Calculations on NiCu₂Hg in #123 with DFT-PBEsol yield a bulk modulus of 157 GPa. With DFT-PBEsol, we obtain for Ta2NbN3 in R32 a bulk modulus of 356 GPa. With DFT-PBEsol, we obtain for Heusler ZrNi₂In in #225 a bulk modulus of 157 GPa. With DFT-PBEsol, we obtain for layered LiRhO2 in R-3m a bulk modulus of 131 GPa. With DFT-PBEsol, we obtain for YAg₂Cd in #225 a bulk modulus of 86 GPa. With DFT-PBE, we obtain for Ag a bulk modulus of 91 GPa. When it is measured, the bulk modulus is 105 GPa. With PET-OMAD-S (machine-learned potential), we obtain for TlYS2 in R-3m a bulk modulus of 50 GPa. With DFT-PBEsol, we obtain for CaPd₂Si₂ in #139 a bulk modulus of 116 GPa. Calculations on brucite (MgH₂O₂) (-0.5% uniaxial strain along [11-20]) with PBE+D3(BJ) yield a bulk modulus of 58 GPa. When unstrained MgH2O2 (brucite, P-3m1) is measured, the bulk modulus is 41.5 GPa (298 K). With DFT-PBEsol, we obtain for Co₂ZrSi₂ in #139 a bulk modulus of 200 GPa. With DFT-PBEsol, we obtain for hcp Cd a bulk modulus of 59 GPa. Experiment gives Cd (P63/mmc) a bulk modulus of 46.7 GPa (300 K). With PET-MAD-S 1.6 (machine-learned potential), we obtain for ScInN2 in R-3m a bulk modulus of 194 GPa. Calculations on BaAlSi in #187 (on the lattice of BaAlGe) with PBE+D3(BJ) yield a bulk modulus of 43 GPa. With PET-OMAD-S (machine-learned potential), we obtain for AlGaSb₂ in #115 a bulk modulus of 48 GPa. With DFT-PBEsol, we obtain for GaBP₂ in #115 (+3% biaxial strain in the (001) plane) a bulk modulus of 100 GPa. Calculations on WVN₂ in #187 with PET-OMAD-S (machine-learned potential) yield a bulk modulus of 337 GPa. Calculations on TaP in #187 with PET-OMAD-S (machine-learned potential) yield a bulk modulus of 198 GPa. In the lab, TaP (I41md) shows a bulk modulus of 225 GPa (synchrotron XRD in a diamond anvil cell). With SevenNet-l3i5 (machine-learned potential), we obtain for TaNbC₂ in #187 a bulk modulus of 296 GPa. With DFT-PBEsol, we obtain for SiSn in P-6m2 (-0.8% biaxial strain in the (0001) plane) a bulk modulus of 65 GPa. With DFT-PBEsol, we obtain for alpha-GeTe in R3m (-1.6% biaxial strain in the (0001) plane) a bulk modulus of 46 GPa. When unstrained GeTe (R3m) is measured, the bulk modulus is 36.7 GPa (resonant ultrasound spectroscopy at room temperature). Calculations on Ba₃ZnCd₂ in #164 with PET-OMAD-S (machine-learned potential) yield a bulk modulus of 23 GPa. Calculations on Nowotny–Juza LiMgAs with PET-OMAD-S (machine-learned potential) yield a bulk modulus of 51 GPa. Calculations on Ga₂AlPSb₂ in #119 with PET-OMat-S (machine-learned potential) yield a bulk modulus of 52 GPa. Calculations on Li2PdAl in F-43m with DFT-PBEsol yield a bulk modulus of 75 GPa.